Computed values

With r2SCAN+rVV10, we obtain for VTe4 (No. 124) a phonon MFP at 50% of cumulative κL at room temperature from the Boltzmann transport equation with r2SCAN of 52.7 nm and a r2SCAN BTE 4ph share of heat-carrying phonon scattering at room temperature of 5.0 %.

Calculations on gallium vanadate (No. 152) with r2SCAN, of the electrons alone, at long wavelengths yield a double refraction of 0.024 and a refractive index of 1.804.

Calculations on Cd2NbTi (No. 99) with DFT-r2SCAN yield a mass density of 8.02 g/cm^3, a ΔE vs. competing phases of 33 meV atom⁻¹, a cohesion energy of 3.32 eV atom⁻¹ and a density of states at the Fermi level of 0.40 per eV per atom.

With DFT-r2SCAN, we obtain for the (0 0 1) ordered K3Ta1.5Nb1.5O12B2 surface (No. 6) a specific surface energy of 0.80 J m⁻².

Calculations on ZrIBr (No. 58) (no spin) with DFT-r2SCAN yield a heat of formation of -1.24 eV atom⁻¹.

With DFT-r2SCAN, we obtain for Sc5O7 (No. 12) a shear modulus G of 94 GPa and a tensile modulus of 242 GPa.

Calculations on Al2CTe (No. 122) (wavelength: 405, thickness: 400, diameter: 20, bias: 0.8, gap: HSE06, bands: semilocal) with AMSET (on r2SCAN's bands) yield a μn (photodiode) of 412.1 cm² V⁻¹ s⁻¹ and a photodiode hole mobility μh of 61.8 cm² V⁻¹ s⁻¹.

Calculations on ordered Mg0.2Zn0.8S (No. 156) with DFT-r2SCAN yield a heat of formation of -1.10 eV atom⁻¹.

Calculations on the (001) surface of scheelite-type LuVO4 (I41/a) with DFT-r2SCAN yield an ionisation energy of 7.74 eV.

With ensemble Monte Carlo (on r2SCAN's valleys corrected by HSE06), we obtain for Li2GeSe3 (No. 36) (bands: hse06, direction: fastest, kelvin: 300, field: 100, length: 50) (remark: with couplings borrowed from higher states) an electron mobility parallel to the electric field (Monte Carlo) of 31 cm² V⁻¹ s⁻¹.

Calculations on Rh2Co4O9 (No. 165) with DFT-r2SCAN yield a shear modulus G of 146 GPa and a tensile modulus of 371 GPa.

Calculations on Ti2La3Ge4N11 (No. 75) with HSE06, on the structure from r2SCAN yield a high-frequency dielectric constant (HSE06) of 5.68.

With DFT-r2SCAN, we obtain for Co3Ca2SrN3 (No. 65) a mean atomic volume of 15.8 A^3/atom.

Calculations on TmLuO3 (R-3) with HSE06+D3 yield a heat of formation of -3.79 eV atom⁻¹.

Calculations on the (1 0 2) chalcopyrite BeGeAs2 surface with r2SCAN+rVV10 yield a specific surface energy of 1.12 J m⁻².

Calculations on the (2 1 0) A15 W3Si surface (No. 223) with DFT-r2SCAN yield a work function of 4.60 eV.

Calculations on GaLiB2O5 (No. 46) with DFT-r2SCAN yield a heat of formation of -2.37 eV atom⁻¹.

Calculations on CuPd3O4 (Cmmm) with r2SCAN+U yield a mean atomic volume of 12.1 A^3/atom.

With r2SCAN+U, we obtain for calcium pyrovanadate (No. 14) a heat of formation of -2.91 eV atom⁻¹. Experiment gives Ca2V2O7 (P-1) a formation enthalpy of -3083 kJ/mol (298 K, Kubaschewski's thermochemical tables).

Calculations on NbTiB2 (No. 38) with r2SCAN, with independent particles yield an imaginary refractive index k of the film at 193 nm of 2.21, a 193 nm refractive index (RI) of the film of 1.87 and a layer thickness d (OD = 3, λ = 193 nm) of 48 nm.

Calculations on ZrSc4P5 (No. 71) with DFT-r2SCAN yield a total magnetic moment per atom of 0.00 μB per atom.

With DFT-r2SCAN, we obtain for Re3TaHf2 (No. 212) a bulk elastic modulus of 246 GPa.

Calculations on ordered Cs1.5K0.5HfO3 (No. 193) with DFT-r2SCAN yield a bulk elastic modulus of 86 GPa.

Calculations on stannite ZnCu2SiTe4 with DD-r2SCANH with spin-orbit coupling yield a calculated E_gap of 0.78 eV. As measured, ZnCu2SiTe4 (I-42m) has a band gap of 1.47 eV (stannite, 300 K, direct).

Calculations on ordered Sr4BeGe0.5Si2.5O14B2 (No. 3) with DFT-r2SCAN yield a static relative permittivity of 8.3.

With Boltzmann equation in r2SCAN, we obtain for Li3Ag5Si4P8 (P2) (temperature: 300) an isotropic average of the lattice thermal conductivity at room temperature at the r2SCAN level of 0.97 W m⁻¹ K⁻¹, a smallest principal value of the lattice thermal conductivity tensor at room temperature from the Boltzmann transport equation with r²SCAN of 0.88 W m⁻¹ K⁻¹, a κph anisotropy ratio (max/min, 300 K, r2SCAN-BTE) of 1.25, a ⟨Γ/ω⟩ (phonon BTE, r2SCAN, 300 K) of 6.30 % and a wave-like tunneling fraction of the lattice thermal conductivity at room temperature from the Boltzmann transport equation with r2SCAN of 27.00 %.

With Boltzmann equation in r2SCAN+rVV10, we obtain for orthorhombic TiLa2O5 (temperature: 300) an average κ_lat (r2SCAN+vdW, 300 K) of 2.82 W m⁻¹ K⁻¹, a smallest principal value of the lattice thermal conductivity tensor at room temperature from the Boltzmann transport equation with r²SCAN of 1.99 W m⁻¹ K⁻¹, a κph anisotropy ratio (max/min, 300 K, r2SCAN-BTE) of 2.25, a ⟨Γ/ω⟩ (phonon BTE, r2SCAN, 300 K) of 3.99 % and a wave-like tunneling fraction of the lattice thermal conductivity at room temperature from the Boltzmann transport equation with r2SCAN of 19.89 %.

With DFT-r2SCAN, we obtain for the (0001) Ir2SnBaO6 surface (No. 148) (remark: may be polar) a specific surface energy of 1.22 J m⁻².

Calculations on C15 TaV2 (Fd-3m) with r2SCAN+rVV10 yield a calculated E_gap of 0.00 eV. In the lab, it shows a band gap of 0 eV (C-15, a metal, no gap).

Calculations on alpha-gallium oxyhydroxide with DFT-HSE06 yield a calculated E_gap of 5.42 eV. Experimentally, GaO(OH) (α, Pnma) has an optical gap of 5.27 eV (direct allowed transition, sol-gel dip-coated film on quartz, UV-VIS absorption).

With DFT-r2SCAN, we obtain for ordered NaSn0.5Ge0.5Br3 (No. 146) a high-frequency dielectric constant ε∞ (r2SCAN) of 3.92.

With r2SCAN+rVV10, we obtain for the (011) surface of Ga2GeSbAs (Imm2) (remark: may be polar) a specific surface energy of 0.96 J m⁻².